Simulation summary

formula & space group & case & method & remark & result & observed \\
\hline
GaIn$_{2}$RuMg$_{2}$ & C2/m, #12 & - & GGA-PBEsol & - & volume 19.2 Å³/atom & - \\
InIrO$_{4}$ & P2$_{1}$/c, #14 & - & r²SCAN & - & lowest optical phonon at the zone centre (negative if imaginary) 101.1 cm⁻¹ & - \\
RbCsO$_{2}$Cl & Cm, #8 & - & HSE06 & - & bulk modulus 15 GPa & - \\
NaKCs$_{2}$OI$_{2}$ & Immm, #71 & (001) plane strained biaxially by +2.4% & PET-OMat-S (machine-learned potential) & - & volume 41.0 Å³/atom & - \\
MoZr$_{3}$Hf$_{2}$N$_{6}$ & P$\bar{6}$2m, #189 & - & HSE06 & - & density of states within about 0.4 eV of the Fermi level 0.276 states/eV per atom & - \\
AgPtZr$_{6}$ & Pm$\bar{3}$, #200 & - & HISS & - & volume 20.7 Å³/atom & - \\
InCuNiHf & F$\bar{4}$3m, #216 & (001) plane strained biaxially by -2% & r²SCAN & - & volume 15.3 Å³/atom & - \\
rhodium monoboride (RhB) & P$\bar{6}$m2, #187 & - & r²SCAN & doubtful: two programs disagree under PBEsol & density 9.099 g/cm³ & - \\
PbRhHfLi & F$\bar{4}$3m, #216 & - & vdW-DF3-opt1 & - & lowest optical phonon at the zone centre (negative if imaginary) 129.6 cm⁻¹ & - \\
Cu$_{2}$V$_{3}$ & I4/mmm, #139 & - & GGA-PBEsol & - & density of states within about 0.2 eV of the Fermi level 0.733 states/eV per atom & - \\
Cu$_{2}$K$_{6}$IBr$_{3}$ & C2, #5 & - & r²SCAN & without LO-TO splitting & top optical phonon 136 cm-1 & - \\
ZnCuAs & P6$_{3}$mc, #186 & - & LDA & - & volume 17.1 Å³/atom & - \\
ZnGaHf & Imma, #74 & in the HfGaAl lattice & HSE06 & - & density of states within about 0.2 eV of the Fermi level 0.423 states/eV per atom & - \\
HfZrSe2Te2 & Cm & +3% biaxial strain in the (100) plane, other dimensions held & r²SCAN+D3(BJ) & - & mean distance to the nearest neighbour 2.765 Å; shortest distance from Zr to its first shell of neighbours 2.709 Å; longest distance from Zr to its first shell of neighbours 2.934 Å & - \\
MgMnNi4Au2N2 & I4/mmm & -3% biaxial strain in the (100) plane & HSE06 & not the ground state & density of states within about 0.2 eV of the Fermi level 0.141 states/eV per atom; spin polarisation near the Fermi level -17.37 %; largest spin moment on one atom 3.402 μB & - \\
PtAg & P4/nmm, #129 & - & HSE06 & without LO-TO splitting & top optical phonon 179 cm-1 & - \\
TiCu$_{3}$LiTe$_{4}$ & P$\bar{4}$3m, #215 & +4.5% (111) biaxial strain, out-of-plane dimension fixed & WC & - & energy relative to the unstrained cell 27.01 meV/atom; mean in-plane stress, positive in tension 3.545 GPa & - \\
PtKO$_{6}$I & P312, #149 & +1.5% (11$\bar{2}$0) biaxial strain, out-of-plane dimension fixed & LDA & - & energy relative to the unstrained cell 3.041 meV/atom; mean in-plane stress, positive in tension 2.094 GPa & - \\
Ca2CdO3 & Immm & - & r²SCAN & - & mean electron mass 0.36 m_e & - \\
Ag$_{2}$Pt$_{3}$Ba & P6/mmm, #191 & - & HSE06 & without LO-TO splitting & top optical phonon 203 cm-1 & - \\
Cs$_{2}$SI$_{3}$ClBr$_{2}$ & Fmm2, #42 & - & GGA-PBEsol & - & mean electron mass 0.30 m_e & - \\
ScK$_{2}$CsP$_{2}$O$_{8}$ & P$\bar{3}$m1, #164 & -2.4% strain applied along the [11$\bar{2}$0] axis & GGA-PBEsol & - & volume 14.5 Å³/atom & unstrained ScK2CsP2O8 (P-3m1): volume = 14.72 Å³/atom (293 K, diffraction) \\
Mo$_{4}$Ta & R$\bar{3}$m, #166 & - & HSE06 & - & density of states within about 0.2 eV of the Fermi level 0.377 states/eV per atom & - \\
NiMo$_{2}$Ti$_{3}$ & P4/mmm, #123 & - & PET-OMat-S (machine-learned potential) & - & energy of formation -0.19 eV/atom & - \\